We ran hybrid DFT (HSE06) on orthorhombic CsNd2Ag3Te5 in Cmcm (remark: 4f levels left out) and found that its theoretical band gap is 1.54 eV.

When monoclinic ZrO2 in P21/c is calculated with QSGW, the theoretical band gap is 6.67 eV. When it is measured, the band gap is 5.5 eV.

We ran DD-RSH-CAM with spin-orbit coupling on orthorhombic K2BiCl5 in Pnma and found that its theoretical band gap is 4.94 eV.

When the (11-20) surface of Pd3Se8 in R-3 is calculated with r²SCAN+rVV10, the surface energy is 0.56 J/m2.

We ran DFT (r2SCAN) on the (11-24) surface of HfVN2 in P63/mmc and found that its surface energy is 1.62 J/m2.

We ran vdW-DF-cx on monoclinic NbTe3 in P2_1/m and found that its density is 7.47 g/cm³, its energy above competing phases is 65 meV/atom and its states at Fermi level is 0.43 per eV per atom.

When tetragonal hafnium(IV) silicate (HfSiO4) in I4_1/amd is calculated with hybrid DFT (HSE06), the theoretical least direct gap is 7.63 eV.

We ran RPBE on the (001) monoclinic Pd6B surface in C2/c and found that its surface energy is 1.01 J/m2.

When the (100) face of cubic ruthenium ditelluride (RuTe2) in Pa-3 is calculated with DFT (r2SCAN), the ionization energy is 5.04 eV.

We ran r²SCAN+rVV10 on the (211) orthorhombic Rb2HgSe2 surface in Ibam and found that its surface energy is 0.29 J/m2.

When rhombohedral Cr2Rh2N in R-3m is calculated with r²SCAN+rVV10, the largest atomic moment is 1.82 μB, the magnetisation is 0.00 T, the size of the spin polarisation at Fermi level is 0.00 % and the lead of parallel spins over the best other order is -147 meV per magnetic atom.

When trigonal Y4C in P-3m1 is calculated with DFT (r2SCAN), the theoretical band gap is 0.00 eV.

We ran r²SCANh on monoclinic palladium diselenide and found that its theoretical band gap is 0.75 eV. Measurements on PdSe2 (orthorhombic, Pbca) find a band gap of 0.4 eV (polycrystal, thermal gap, p-type).

When delafossite CuRhO2 in R-3m is calculated with hybrid DFT (HSE06), the theoretical least direct gap is 3.01 eV and the theoretical band gap with spin-orbit coupling is 2.27 eV. In experiments on CuRhO2 (R-3m), the optical gap is 1.9 eV (roughly, at an unstated temperature, by diffuse reflectance, on a powder).

We ran G0W0 with spin-orbit coupling on tetragonal indium orthovanadate (InVO4) in I-4 and found that its theoretical band gap is 5.71 eV.

We ran r²SCAN+rVV10 on Ba2CaTi3O9 in P4/mmm and found that its volume is 12.2 Å³/atom.

When tetragonal KRh2As2 in I4/mmm is calculated with DFT (r2SCAN), the volume is 21.4 Å³/atom.

When perovskite sodium iron trifluoride is calculated with r²SCAN+U, the net moment is 0.00 μB/atom.

We ran r²SCAN+rVV10 on tetragonal Ba3AlO5 in I4/mcm and found that its net moment is 0.11 μB/atom.

When monoclinic Ca2LaTaO6 in Pc is calculated with hybrid DFT (HSE06), the theoretical least direct gap is 5.91 eV.

We ran DFT (r2SCAN) on cubic CuGa5O8 in F-43m and found that its shear modulus is 65 GPa and its Young's modulus is 174 GPa.

When orthorhombic AgSb in Pmma is calculated with r²SCAN+rVV10, the density is 8.50 g/cm³, the energy above competing phases is 105 meV/atom, the cohesive energy is 2.86 eV/atom and the states at Fermi level is 0.38 per eV per atom.

When orthorhombic LaGaOSe2 in Pca2_1 is calculated with DFT (r2SCAN), the electronic permittivity by r2SCAN is 6.30.

When monoclinic Dy3Lu2Te7 in C2/m is calculated with DFT (r2SCAN), the energy of formation is -1.57 eV/atom.